First-principles data

1. O6SbTeTl (space group No. 149): DFT (LDA) (remark: without LO-TO splitting) maximum zone-center phonon frequency (no LO-TO splitting) 659 cm⁻¹
2. COTa2 (space group No. 164): SevenNet-l3i5 (machine-learned potential) (remark: without LO-TO splitting) maximum zone-center phonon frequency (no LO-TO splitting) 607 cm⁻¹
3. anatase O2Ti (space group No. 141), -0.8% uniaxial strain parallel to [001]: Buckingham (force field) (remark: without LO-TO splitting) maximum zone-center phonon frequency (no LO-TO splitting) 823 cm⁻¹; vs measured: unstrained O2Ti (anatase, I41/amd): highest zone-centre phonon = 639 cm⁻¹ (powder, Raman)
4. AgCuS4Sb2 (space group No. 121): DFT-PBEsol (remark: without LO-TO splitting) maximum zone-center phonon frequency (no LO-TO splitting) 247 cm⁻¹
5. cubic BaO3Zr, +2% axial strain along [001] at fixed cross-section: DFT-PBEsol (remark: without LO-TO splitting) maximum zone-center phonon frequency (no LO-TO splitting) 498 cm⁻¹; vs measured: unstrained BaO3Zr (cubic perovskite, Pm-3m): highest zone-centre phonon = 516 cm⁻¹ (single crystal, infrared reflectivity with Kramers-Kronig analysis)
6. intermetallic Sc2MoZn (space group No. 123): DFT-PBEsol (remark: without LO-TO splitting) maximum zone-center phonon frequency (no LO-TO splitting) 249 cm⁻¹
7. C3NSc5 (space group No. 186), sheared by +3% between the [0001] and [1-100] axes: DFT-r2SCAN (remark: without LO-TO splitting) maximum zone-center phonon frequency (no LO-TO splitting) 700 cm⁻¹
8. AuBiOTe (space group No. 67), P = 3 GPa: DFT-PBEsol (remark: without LO-TO splitting) maximum zone-center phonon frequency (no LO-TO splitting) 386 cm⁻¹
9. MnCo2Al3 (space group P4/mmm): SOGGA (remark: without LO-TO splitting) maximum zone-center phonon frequency (no LO-TO splitting) 417 cm⁻¹
10. BiIn4P3 (space group No. 38): DFT-r2SCAN (remark: without LO-TO splitting) maximum zone-center phonon frequency (no LO-TO splitting) 302 cm⁻¹
11. Y2O3 (space group Pbcn), at 20 GPa: DFT-PBEsol (remark: without LO-TO splitting) maximum zone-center phonon frequency (no LO-TO splitting) 645 cm⁻¹; vs measured: Y2O3 (Ia-3) at ambient pressure: highest zone-centre phonon = 592 cm⁻¹ (powder, Raman)
12. cobalt platinum boride (CoPtB2) (space group No. 38), fixed CoNiB2 cell: DFT-r2SCAN (remark: without LO-TO splitting) maximum zone-center phonon frequency (no LO-TO splitting) 865 cm⁻¹
13. Co2NiAl3 (space group C2/m), -1.5% biaxial strain in the (001) plane: DFT-r2SCAN (remark: without LO-TO splitting) maximum zone-center phonon frequency (no LO-TO splitting) 433 cm⁻¹
14. BInN2 (space group No. 115), -1.5% (110) biaxial strain: DFT-PBEsol (remark: without LO-TO splitting) maximum zone-center phonon frequency (no LO-TO splitting) 891 cm⁻¹
15. FePtO3 (space group R-3): CHGNet 0.3.0 (machine-learned potential) (remark: not the ground state; without LO-TO splitting) maximum zone-center phonon frequency (no LO-TO splitting) 711 cm⁻¹
16. lithium magnesium cadmium antimonide (Li2MgCdSb2) (space group No. 115): DFT-PBEsol (remark: without LO-TO splitting) maximum zone-center phonon frequency (no LO-TO splitting) 320 cm⁻¹
17. intermetallic Ca2ZnNi2 (space group No. 71), -0.8% (100) biaxial strain: DFT-r2SCAN (remark: without LO-TO splitting) maximum zone-center phonon frequency (no LO-TO splitting) 217 cm⁻¹
18. BaCl4F4Sr3 (space group No. 107): DFT-r2SCAN (remark: without LO-TO splitting) maximum zone-center phonon frequency (no LO-TO splitting) 268 cm⁻¹
19. intermetallic SrMg6Al2 (space group No. 123): DFT-PBEsol (remark: without LO-TO splitting) maximum zone-center phonon frequency (no LO-TO splitting) 323 cm⁻¹
20. intermetallic ScRhNiLi (space group No. 216): HSEsol (remark: without LO-TO splitting) maximum zone-center phonon frequency (no LO-TO splitting) 425 cm⁻¹
21. intermetallic ZnPd2Cu (space group No. 225), +1.6% biaxial strain parallel to (110), zero out-of-plane strain: DFT-r2SCAN (remark: without LO-TO splitting) maximum zone-center phonon frequency (no LO-TO splitting) 202 cm⁻¹
22. intermetallic MoNi4 (space group No. 87), -3% (001) biaxial strain: DFT-PBEsol (remark: without LO-TO splitting) maximum zone-center phonon frequency (no LO-TO splitting) 291 cm⁻¹
23. La2YO3 (space group P-3m1), -1.2% biaxial strain in the (0001) plane: DFT-PBEsol (remark: without LO-TO splitting) maximum zone-center phonon frequency (no LO-TO splitting) 381 cm⁻¹
24. titanium lead boride (Ti3PbB) (space group No. 221): DFT (LDA) (remark: without LO-TO splitting) maximum zone-center phonon frequency (no LO-TO splitting) 682 cm⁻¹
25. niobium ruthenium silicide (NbRuSi) (space group No. 187): DFT-r2SCAN (remark: without LO-TO splitting) maximum zone-center phonon frequency (no LO-TO splitting) 365 cm⁻¹
26. intermetallic CoPt3 (space group No. 221), +3% biaxial strain parallel to (001), zero out-of-plane strain: PET-OMat-S (machine-learned potential) (remark: without LO-TO splitting) maximum zone-center phonon frequency (no LO-TO splitting) 161 cm⁻¹
27. BaCaAu2Sb2 (space group P-3m1): PET-MAD-S 1.6 (machine-learned potential) (remark: without LO-TO splitting) maximum zone-center phonon frequency (no LO-TO splitting) 174 cm⁻¹
28. intermetallic RhSn2 (space group No. 225), +2% (001) biaxial strain: HISS (remark: without LO-TO splitting) maximum zone-center phonon frequency (no LO-TO splitting) 164 cm⁻¹
29. intermetallic TaNbV3 (space group No. 8), P = 3 GPa: DFT-r2SCAN (remark: without LO-TO splitting) maximum zone-center phonon frequency (no LO-TO splitting) 232 cm⁻¹
30. Bi2BrIS2 (space group No. 25): r2SCAN+D4 (remark: without LO-TO splitting) maximum zone-center phonon frequency (no LO-TO splitting) 220 cm⁻¹
31. intermetallic Mg2Pd (space group No. 139), fixed Ti2Pd cell: BEEF-vdW (remark: without LO-TO splitting) maximum zone-center phonon frequency (no LO-TO splitting) 332 cm⁻¹
32. calcium gold copper germanide (CaAuCuGe2) (space group No. 119): DFT-PBEsol (remark: without LO-TO splitting) maximum zone-center phonon frequency (no LO-TO splitting) 247 cm⁻¹